1. manganese chromite [#227]: r²SCAN+rVV10 magnetic moment 0.14 μB/atom [experiment: saturation moment per atom 0.166 μB (spinel, 0 K)]
2. PaCu2Ge2 [C2/m]: DFT (r2SCAN) volume 16.9 Å³/atom
3. Nb2UB4 [#71], no spin: DFT (r2SCAN) volume 11.7 Å³/atom
4. CoAgCs2Br6 [#225]: r²SCAN+rVV10 density 5.11 g/cm³, cohesive energy 3.01 eV/atom, states at Fermi level 0.203 per eV per atom
5. SnIn2CdNa [#129]: DFT (r2SCAN) volume 28.1 Å³/atom
6. GdNi [Pm-3m]: DFT (r2SCAN) (remark: the magnetic order is undecided) magnetic moment 0.00 μB/atom [experiment: GdNi (Cmcm): saturation moment per atom 3.7 μB (bulk magnetization)]
7. CsClF4 [#71], gap: HSE06: the Bethe-Salpeter equation (on r²SCAN's bands) binding energy of the lowest singlet exciton by the Bethe-Salpeter equation 3.868 eV, height of the first bright exciton above the lowest singlet 2006 meV, total oscillator strength of the first bright exciton 0.21 per nm³, best-polarised oscillator strength of the first bright exciton 0.6 per nm³, height of the lowest singlet exciton above the lowest triplet 788.9 meV
8. HfTiCu [Cmcm]: DFT-PBE formation energy -0.07 eV/atom
9. NaRh6As4 [P-6m2]: DFT (r2SCAN) magnetic moment 0.00 μB/atom
10. CuMnP [#62]: r²SCAN+rVV10 magnetic moment 0.00 μB/atom
11. InBaKP2 [#46]: DFT-PBE density 3.74 g/cm³, energy above competing phases 20 meV/atom, cohesive energy 3.05 eV/atom
12. Li6AlMoO7F [F-43m], element: O: r²SCAN, initial state alone mean initial-state estimate of the O 1s binding energy 527.94 eV, range of the initial-state estimates of O 1s over the sites 3.78 eV
13. BeH3BO4 [#1]: r²SCAN+rVV10 theoretical band gap 6.61 eV
14. Cr3O5 [C2/c]: DFT (r2SCAN) density 5.00 g/cm³, energy above competing phases 9 meV/atom, cohesive energy 5.42 eV/atom, states at Fermi level 0.17 per eV per atom
15. GaVRu2 [#225]: DFT-PBE density 9.84 g/cm³, cohesive energy 5.83 eV/atom, states at Fermi level 0.19 per eV per atom
16. Mn2NiPN4 [#8]: DFT (r2SCAN) volume 10.4 Å³/atom
17. MnSc5Ge3 [#193]: DFT (r2SCAN) largest atomic moment 4.01 μB, magnetisation 0.16 T, size of the spin polarisation at Fermi level 34 %, lead of parallel spins over the best other order 65.9 meV per magnetic atom
18. TlOBr [#59], orbitals: Br O Tl: r²SCAN+rVV10 share of Tl p at the bottom of a free layer's empty states 1 %
19. rubidium sulfide [#189]: hybrid DFT (HSE06) theoretical least direct gap 2.85 eV
20. Li5CuSe3 [P3m1]: hybrid DFT (HSE06) theoretical band gap 2.73 eV
21. Ca2Mn3Sb2O12 [R-3]: DFT (r2SCAN) density 5.14 g/cm³, energy above competing phases 64 meV/atom, cohesive energy 4.96 eV/atom
22. LaBaS2Cl [#62]: r²SCAN+rVV10 formation energy -2.61 eV/atom
23. BeGeN2 [P-4m2]: hybrid DFT (HSE06) theoretical band gap 4.34 eV [experiment: BeGeN2 (Pmc21): band gap 4.9 eV (powder, diffuse reflectance)]
24. IrRh2Re2 [#63]: DFT (r2SCAN) bulk modulus 358 GPa